Computed values

trigonal HfMoC (space group P3m1, no. 156)
functional: MACE-MPA-0 (machine-learned potential)
ΔH$_f$: -0.45 eV/atom

monoclinic ScGa$_2$Al$_3$N$_6$ (space group Cm, no. 8), Va$_{\mathrm{Al}}$ (q = 0) center (site 1 of 3), calculated in a cell of 36 atoms
functional: r²SCAN
total spin magnetic moment of the cell: 3 Bohr magnetons
largest single-site spin moment (m$_{max}$): 0.580 Bohr magnetons

MgO (space group Fm-3m), P substituting for O, 1 in 16
functional: LDA
total spin magnetic moment of the cell: 1 Bohr magnetons
largest single-site spin moment (m$_{max}$): 0.711 Bohr magnetons

tetragonal Zn$_2$GeS$_4$ (space group I$\bar{4}$2m, no. 121)
functional: HSE06@PBE
calculated electronic band gap: 3.52 eV

orthorhombic TiRe (space group Cmmm, no. 65), (010) surface plane, 9.1 Å thick
functional: GGA-PBE
density of states N(E) averaged over approximately E$_F$ ± 0.2 eV: 1.228 states/eV per atom

tetragonal SnPbO$_2$ (space group P4/nmm, no. 129), 2D slab, 1 layer thick
functional: GGA-PBE
calculated min. direct gap: 2.643 eV

willemite-II silicon nitride, C$_{\mathrm{N}}$ center, 1 out of 16
functional: GGA-PBEsol
lattice constant a: 6.499 angstrom
⟨d$_{NN}$⟩ (dopant site, 3-fold coordination): 1.825 angstrom
relative change in volume per atom: 1.177 %

Au3In2GaSb2 (space group Pmm2)
functional: GGA-PBE
mean separation ⟨d⟩ between gallium and its 4 closest neighbors: 2.697 angstrom

zinc-blende aluminum phosphide
functional: HSE
calculated electronic band gap: 2.31 eV
experiment: band gap 2.52 eV (zincblende, 300 K, indirect)

SbNiO3 (space group R3), neutral Sb-on-Ni antisite (site 1 of 2), 40-atom cell, from the pure elements
functional: r²SCAN+rVV10
remark: doubtful: it includes the strain energy of another functional's geometry
energy of formation: 2.76 eV

trigonal Cd$_2$HgS$_3$ (space group P3m1, no. 156)
functional: GGA-PBEsol
ΔH$_f$: -0.49 eV/atom

trigonal MgCd$_2$Cl$_6$ (space group P$\bar{3}$1m, no. 162)
functional: PBE+D3(BJ)
calculated electronic band gap: 3.76 eV

FeMoSi$_2$, film with its surfaces parallel to the (001) planes, thickness: approx. 9 Å, indexing: ordered cell
functional: GGA-PBEsol
density of states N(E) averaged over approximately E$_F$ ± 0.2 eV: 0.932 states/eV per atom
DOS spin polarization near E$_F$: -11.79 %
largest single-site spin moment (m$_{max}$): 1.379 Bohr magnetons

δ-Al$_3$Ni$_2$, (0001) surface plane, 19.6 Å thick
functional: GGA-PBE
work function φ: 4.24 eV

orthorhombic Fe$_2$Co (space group Fmmm, no. 69), (010) surface plane, 6.0 Å thick
functional: GGA-PBEsol
work function φ: 5.00 eV

orthorhombic Li$_2$AgAuO$_2$ (space group Fmmm, no. 69)
functional: SevenNet-0 (machine-learned potential)
ΔH$_f$: -1.03 eV/atom

ZB indium phosphide, (110) surface plane, 10.5 Å thick
functional: PBE+D3(BJ)
remark: doubtful: it includes the strain energy of another functional's geometry
surface energy: 0.81 J/m^2
experiment: surface energy 0.86 J/m² (single crystal, (110) face, indentation bend fracture)

orthorhombic GaAl$_4$Sb$_5$ (space group Imm2, no. 44)
functional: r²SCAN
cell volume per atom: 29.4 Å3/atom

Bi3SbS2Te4 (space group Cm)
functional: r²SCAN+D3(BJ)
mean separation ⟨d⟩ between tellurium and its 3 closest neighbors: 3.059 angstrom

In2AlN3 (space group P3m1), neutral N vacancy (next to 3 Al and 1 In), 24-atom cell
functional: r²SCAN
remark: doubtful: the moment doesn't fit the electron count, so bands are partly filled on this k-mesh
total spin magnetic moment of the cell: 0.749 Bohr magnetons
largest single-site spin moment (m$_{max}$): 0.035 Bohr magnetons

SrB4S7 (space group Pmn21)
functional: GGA-PBEsol
lattice constant a: 13.06 angstrom
b-axis lattice constant: 5.457 angstrom
c-axis lattice parameter: 5.261 angstrom

monoclinic ZrMoS$_4$ (space group Cm, no. 8)
functional: PBE+D3(BJ)
density of states N(E) averaged over approximately E$_F$ ± 0.2 eV: 0.558 states/eV per atom

orthorhombic CsI$_3$ (cesium triiodide) (space group Pnma, no. 62), (001) surface plane, 15.7 Å thick
functional: r²SCAN
calculated electronic band gap: 2.17 eV
experiment: bulk CsI3 (Pnma): band gap 1.79 eV (single crystal)

orthorhombic Ti$_3$Co$_2$NiSi$_3$ (space group Amm2, no. 38), (110) surface plane, 5.2 Å thick
functional: GGA-PBEsol
average nearest-neighbor distance: 2.290 angstrom
film thickness measured between the outermost atomic centers: 4.522 angstrom
shortest nearest-neighbor distance: 2.189 angstrom

tetragonal Hf$_2$ZrCN$_2$ (space group I4/mmm, no. 139), Va$_{\mathrm{C}}$ (q = 0) center, calculated in a cell of 30 atoms
functional: GGA-PBE
density of states N(E) averaged over approximately E$_F$ ± 0.4 eV: 0.296 states/eV per atom

Sc5AlN6 (space group C2/m), (100) surface, 6.7 Å film
functional: GGA-PBEsol
remark: doubtful: it includes the strain energy of another functional's geometry
surface energy: 1.25 J/m^2

B2 YRh (space group Pm$\bar{3}$m, no. 221), (110) surface plane, 4.8 Å thick
functional: GGA-PBEsol
average nearest-neighbor distance: 2.743 angstrom
film thickness measured between the outermost atomic centers: 2.532 angstrom
shortest nearest-neighbor distance: 2.743 angstrom

orthorhombic Ru$_5$Rh (space group Pmm2, no. 25), Ag$_{\mathrm{Rh}}$ center, Ag doping level: 12.5%
functional: GGA-PBE
lattice constant a: 2.725 angstrom
b-axis lattice constant: 12.93 angstrom
c-axis lattice parameter: 4.723 angstrom
⟨d$_{NN}$⟩ (dopant site, 12-fold coordination): 2.743 angstrom
relative change in volume per atom: 0.485 %

tetragonal SnSi$_4$C$_5$ (space group I$\bar{4}$, no. 82), C$_{\mathrm{Si}}$ (q = 0) center, calculated in a cell of 30 atoms
functional: GGA-PBEsol
calculated widest band gap in the vicinity of the Fermi level: 1.512 eV
calculated HOMO-LUMO gap: 1.512 eV

rhombohedral NaYF$_4$ (sodium yttrium fluoride) (space group R$\bar{3}$m, no. 166), (11$\bar{2}$0) surface plane, 5.7 Å thick
functional: LDA
E$_{vac}$ − E$_{CBM}$: 1.97 eV

tetragonal YCd$_4$SbS$_2$O$_2$ (space group P4/mmm, no. 123)
functional: MACE-MPA-0 (machine-learned potential)
remark: doubtful: the cell and its end members may not have kept one structure
mixing enthalpy with respect to P4/mmm YCd$_4$SbO$_4$ and P4/mmm YCd$_4$SbS$_4$: 130.6 meV per atom

orthorhombic Cd$_2$HgSTe$_2$ (space group Imm2, no. 44), (010) surface plane, 8.9 Å thick
functional: r²SCAN
average nearest-neighbor distance: 2.657 angstrom
film thickness measured between the outermost atomic centers: 7.296 angstrom
shortest nearest-neighbor distance: 2.506 angstrom